Zr6CN5 (R32), on the lattice of Nb6CN5 by DFT (PBEsol) -> density of states within about 0.4 eV of the Fermi level 0.505 states/eV per atom
MnF3 (Pm-3m) by MS1 -> calculated band gap 0.00 eV
CrB-type VB, -0.8% uniaxial strain along [010] by LAK -> volume 9.1 Å³/atom; vs measured: unstrained VB (Cmcm): volume = 9.16 Å³/atom (295 K, diffraction)
Ir3AlTa (Cmcm) by OFR2 -> density of states within about 0.2 eV of the Fermi level 0.441 states/eV per atom
InWZr2 (P4/mmm) by PET-OMat-S (machine-learned potential) -> formation energy -0.14 eV/atom
CoIrBaB2 (I-4m2) by PBEsol+DMFT -> largest lasting moment of a d shell in the paramagnet 0.095 μB, largest instantaneous moment of a d shell 1.392 μB, mass enhancement of the quasiparticles 1.149
Ga4ZnP4S (R3m), +1.5% biaxial strain in the (11-20) plane, other dimensions held by r2SCAN meta-GGA (remark: without LO-TO splitting) -> highest zone-center phonon frequency 372 cm-1
ZrLu3 (Pm-3m), on the lattice of Sc3Zr by SOGGA -> density of states within about 0.2 eV of the Fermi level 1.046 states/eV per atom, mean Fermi velocity 3.364 10⁵ m/s
Pt2Te (P6_3/mmc), +1.5% uniaxial strain along [1-100] by DFT (PBEsol) -> calculated band gap 0.00 eV
CuHgInTe3 (Cm) by r2SCAN meta-GGA -> formation energy -0.31 eV/atom
orthorhombic IrV by TASK -> density of states within about 0.2 eV of the Fermi level 0.438 states/eV per atom, mean Fermi velocity 3.323 10⁵ m/s
AlGa2AsTe3 (Cm) by HSE06 hybrid DFT -> calculated band gap 0.78 eV